Calculated properties

crystal  symmetry  case  measured  method  remark  result
cubic perovskite cesium calcium chloride  -  -  -  r²SCAN+rVV10  -  stabilisation energy of the self-trapped hole relative to the delocalised hole 0.97 eV; STH level depth 2.83 eV
Al<sub>2</sub>SrGe<sub>2</sub>  P-3m1  -  -  r²SCAN+rVV10  -  magnetic moment 0.00 μ_B/atom
ScTbCl<sub>6</sub>(110) surface  P4<sub>2</sub>nm  -  -  the study of adsorption in HSE06 (starting from r²SCAN+rVV10's structures)  -  energy of adsorption of CO from the Heyd–Scuseria–Ernzerhof (HSE06) functional -0.49 eV
KTeF<sub>5</sub> (potassium pentafluorotellurate)  P4/nmm  -  KTeF5 (Pbcm): density = 3.54 g/cm³ (single crystal, X-ray density, single-crystal X-ray diffraction)  r²SCAN  -  crystallographic density D<sub>x</sub> 3.78 g cm⁻³; E<sub>coh</sub> 3.64 eV per atom
Pt<sub>3</sub>Ag/Co/Rh(111) at 200 °C  -  -  -  RPBE harmonic vibrations  -  adsorbate–substrate stretch frequency of on-top CO 435 cm-1
Re<sub>3</sub>W<sub>9</sub>Hf<sub>4</sub>Ce<sub>2</sub>(0001) surface  P-3m1  -  -  GGA-PBE  -  specific surface energy 2.01 J m⁻²
Ti<sub>7</sub>Li<sub>2</sub>Na<sub>6</sub>O<sub>18</sub>  C222<sub>1</sub>  -  -  r²SCAN  -  crystallographic density D<sub>x</sub> 3.43 g cm⁻³; E<sub>compound</sub> − E<sub>competing</sub> phases 28 meV/atom; E<sub>coh</sub> 5.71 eV per atom
ThNAt  P4/nmm  -  -  r²SCAN+D4  -  crystallographic density D<sub>x</sub> 9.07 g cm⁻³; E<sub>compound</sub> − E<sub>competing</sub> phases -366 meV/atom
GaP with 30% GaAs, doped with 10^16.6 cm⁻³ Be, grown at 750 °C with anion share 0.4  -  -  -  Ours   (r²SCAN)  an upper limit  log10 of the number of compensating elementary charges per cm³ 12
TlSbO<sub>3</sub>  P-31c  -  TlSbO3 (P6322): volume = 17.40 Å³/atom (diffraction)  vdW-DF3-opt2  -  average volume per atom 17.9 Å³/atom
CuScSe2  C2/m  -  -  r²SCAN  -  average volume per atom 20.7 Å³/atom
Ir2P  Fm-3m  (210) surface  -  GGA-PBE  -  electron work function 5.27 eV
Mo<sub>2</sub>ScCN<sub>2</sub>  P6<sub>3</sub>/mmc  -  -  r²SCAN  -  average volume per atom 10.4 Å³/atom
ScNbO4  I41md  -  -  r²SCAN  -  magnetic moment 0.00 μ_B/atom
C-segregated Σ3(112) GB in W  -  -  -  Ours   (PBE)  -  grain-boundary energy γ<sub>GB</sub> -0.361 J m⁻²; segregation energy of the most weakly bound solute -1.72 eV; excess free volume per unit boundary area 0.301 angstrom
Ba2MnIrSi2  P-4m2  -  -  r²SCAN  -  average volume per atom 28.2 Å³/atom
As solute in (001)-oriented Si (+3.5% strain) in contact with Ga at Δμ = −0.65 eV  -  -  -  r²SCAN  -  specific surface energy 1.40 J m⁻²; chemical potential for surface clearing -0.484 eV; phase-boundary distance 0.17 eV; ΔE<sub>seg</sub> -1.48 eV
β-tellurium dioxide  Pbca  -  -  r²SCAN+D4  -  energy of exfoliation 25.1 meV/Å²; E<sub>exf</sub> (no vdW term) 12.6 meV/Å²
ordered GeSe<sub>0.5</sub>S<sub>0.5</sub>  P2<sub>1</sub>/m  -  -  r²SCAN+rVV10  -  crystallographic density D<sub>x</sub> 4.76 g cm⁻³; E<sub>compound</sub> − E<sub>competing</sub> phases 30 meV/atom; E<sub>coh</sub> 3.72 eV per atom
ScInO3  Ibca  -  -  r²SCAN  -  hydrogenic donor binding energy 37.00 meV; a<sub>B</sub>* of a hydrogen-like donor 14.6 angstrom; ε<sub>static</sub> (point-charge screening) 13.2
magnesium-doped CuAlO<sub>2</sub> with a dopant concentration of 10^20.1 cm⁻³, annealed at 500 °C after growth at 650 °C, an anion share of 1, a copper share of 0.5 and a hydrogen partial pressure of 10^−2 bar  -  -  -  Ours   (r²SCAN)  hydrogen from H2 or its compound with the anion, whichever gives it the lower chemical potential; an upper limit  log10 of the number of compensating elementary charges per cm³ 12
BaAs<sub>4</sub>O<sub>6</sub>S  P6/mmm  -  -  optB86b-vdW  -  magnetic moment 0.00 μ_B/atom
NiSe<sub>2</sub> (nickel diselenide)  P-1  -  NiSe2 (pyrite, Pa-3): density = 6.72 g/cm³ (powder, 298 K, pycnometry)  r²SCAN+rVV10  -  crystallographic density D<sub>x</sub> 6.32 g cm⁻³; E<sub>coh</sub> 3.72 eV per atom; density of states at the Fermi level 0.399 per eV per atom
NiNa<sub>2</sub>O<sub>2</sub>  Immm  -  -  r²SCAN  -  crystallographic density D<sub>x</sub> 3.74 g cm⁻³; E<sub>compound</sub> − E<sub>competing</sub> phases 6 meV/atom; E<sub>coh</sub> 3.88 eV per atom